With PBE, we obtain for Cd<sub>2</sub>ZnS<sub>3</sub> (Imm2) (under 3 GPa) a lattice constant a of 3.989 angstrom, a lattice constant b of 12.05 angstrom, a cell parameter along the c axis of 5.711 angstrom, a ρ<sub>calc</sub> of 4.675 g/cm³, an average nearest-neighbour interatomic distance of 2.394 angstrom and a distance from zinc to the closest atom in its first coordination shell of 2.322 angstrom. With PBEsol, we obtain for ordered Sn<sub>0.3</sub>Ge<sub>0.7</sub> (R3m) a lattice constant a of 4.204 angstrom, a cell parameter along the c axis of 51.53 angstrom, a ρ<sub>calc</sub> of 5.461 g/cm³ and an average nearest-neighbour interatomic distance of 2.532 angstrom. Calculations on BiCuSeO (P4/nmm) (under 5 GPa) with r2SCAN yield a lattice constant a of 3.875 angstrom, a cell parameter along the c axis of 8.776 angstrom, a ρ<sub>calc</sub> of 9.263 g/cm³, an average nearest-neighbour interatomic distance of 2.391 angstrom, a distance from bismuth to the closest atom in its first coordination shell of 2.309 angstrom and a maximum first-shell bond length around bismuth of 2.309 angstrom. As measured, BiCuSeO (P4/nmm) at ambient pressure has a density of 8.9 g/cm³ (298 K, theoretical density from cell). As measured, BiCuSeO (ZrCuSiAs-type tetragonal, P4/nmm) at ambient pressure has a = 3.921, c = 8.913 Å (powder, XRD refinement). Calculations on InB<sub>4</sub>Sb<sub>5</sub> (R3m) with rev-vdW-DF2 yield a lattice constant a of 3.663 angstrom, a cell parameter along the c axis of 55.27 angstrom, a ρ<sub>calc</sub> of 5.948 g/cm³ and an average nearest-neighbour interatomic distance of 2.350 angstrom. Calculations on Ta2NbN3 (P-62m) (at 2 GPa) with PBEsol yield a lattice constant a of 5.172 angstrom, a cell parameter along the c axis of 2.885 angstrom, a ρ<sub>calc</sub> of 12.35 g/cm³, an average nearest-neighbour interatomic distance of 2.078 angstrom, a distance from tantalum to the closest atom in its first coordination shell of 2.145 angstrom and a maximum first-shell bond length around tantalum of 2.145 angstrom. Calculations on Sr2H3I (P-3m1) with PBE yield a lattice constant a of 4.248 angstrom, a cell parameter along the c axis of 7.718 angstrom, a ρ<sub>calc</sub> of 4.201 g/cm³, an average nearest-neighbour interatomic distance of 2.675 angstrom, a distance from strontium to the closest atom in its first coordination shell of 2.469 angstrom and a maximum first-shell bond length around strontium of 2.471 angstrom. Experiment gives Sr2H3I (P-3m1) a = 4.26, c = 7.749 Å. With PBE+D3(BJ), we obtain for InGaSeTe (P3m1) a lattice constant a of 4.047 angstrom, a cell parameter along the c axis of 33.38 angstrom, a ρ<sub>calc</sub> of 5.487 g/cm³, an average nearest-neighbour interatomic distance of 2.636 angstrom, a distance from gallium to the closest atom in its first coordination shell of 2.455 angstrom and a maximum first-shell bond length around gallium of 2.677 angstrom. Calculations on Ge<sub>2</sub>ScSb<sub>3</sub>Se<sub>8</sub> (C222) with PBEsol yield a lattice constant a of 7.907 angstrom, a lattice constant b of 11.07 angstrom, a cell parameter along the c axis of 7.916 angstrom, a ρ<sub>calc</sub> of 5.692 g/cm³ and an average nearest-neighbour interatomic distance of 2.735 angstrom. Calculations on ordered ZrSe<sub>0.5</sub>Te<sub>1.5</sub> (P3m1) (under biaxial strain of -0.5% in the (0001) plane) with rev-vdW-DF2 yield a lattice constant a of 3.834 angstrom, a cell parameter along the c axis of 13.62 angstrom, a ρ<sub>calc</sub> of 6.171 g/cm³, an average nearest-neighbour interatomic distance of 2.845 angstrom, a distance from zirconium to the closest atom in its first coordination shell of 2.707 angstrom and a maximum first-shell bond length around zirconium of 2.947 angstrom. Calculations on K2TaNbO6 (P4/mmm) with LDA yield a lattice constant a of 3.953 angstrom, a cell parameter along the c axis of 7.906 angstrom, a ρ<sub>calc</sub> of 6.024 g/cm³ and an average nearest-neighbour interatomic distance of 2.139 angstrom. With PBE, we obtain for tetragonal SrZrO3 (I4/mcm) a lattice constant a of 5.810 angstrom, a cell parameter along the c axis of 8.396 angstrom, a ρ<sub>calc</sub> of 5.317 g/cm³, an average nearest-neighbour interatomic distance of 2.208 angstrom, a distance from oxygen to the closest atom in its first coordination shell of 2.099 angstrom and a maximum first-shell bond length around oxygen of 2.108 angstrom. In the lab, it shows a = 5.85, c = 8.295 Å (tetragonal, high-temperature form, above 900 C) and a density of 5.3 g/cm³ (tetragonal perovskite, 1173 K, theoretical density). Calculations on In<sub>2</sub>AlAsSb<sub>2</sub> (P3m1) with PBEsol yield a lattice constant a of 4.431 angstrom, a cell parameter along the c axis of 10.81 angstrom, a ρ<sub>calc</sub> of 5.196 g/cm³, an average nearest-neighbour interatomic distance of 2.639 angstrom, a distance from arsenic to the closest atom in its first coordination shell of 2.458 angstrom and a maximum first-shell bond length around arsenic of 2.684 angstrom. With r2SCAN, we obtain for InSbSe3 (R3m) (at 8 GPa) a lattice constant a of 3.943 angstrom, a cell parameter along the c axis of 25.13 angstrom, a ρ<sub>calc</sub> of 6.970 g/cm³ and an average nearest-neighbour interatomic distance of 2.714 angstrom. When InSbSe3 (α, orthorhombic) at ambient pressure is measured, the density is 6.16 g/cm³. Calculations on ordered GaSb<sub>0.5</sub>As<sub>0.5</sub> (Pmm2) (under biaxial strain of -1% in the (001) plane) with PBE yield a lattice constant a of 4.195 angstrom, a lattice constant b of 12.62 angstrom, a cell parameter along the c axis of 6.005 angstrom, a ρ<sub>calc</sub> of 5.266 g/cm³, an average nearest-neighbour interatomic distance of 2.543 angstrom and a distance from gallium to the closest atom in its first coordination shell of 2.491 angstrom. Calculations on Ca<sub>3</sub>Hf<sub>3</sub>Sn<sub>2</sub>C<sub>2</sub> (P-4m2) with r2SCAN yield a lattice constant a of 4.695 angstrom, a cell parameter along the c axis of 9.374 angstrom, a ρ<sub>calc</sub> of 7.371 g/cm³ and an average nearest-neighbour interatomic distance of 2.497 angstrom. Calculations on ZnNiF<sub>5</sub> (P2<sub>1</sub>/c) with PBE+U yield a lattice constant a of 5.067 angstrom, a lattice constant b of 9.643 angstrom, a cell parameter along the c axis of 7.457 angstrom and an angle β between the conventional lattice vectors a and c of 110.0 °.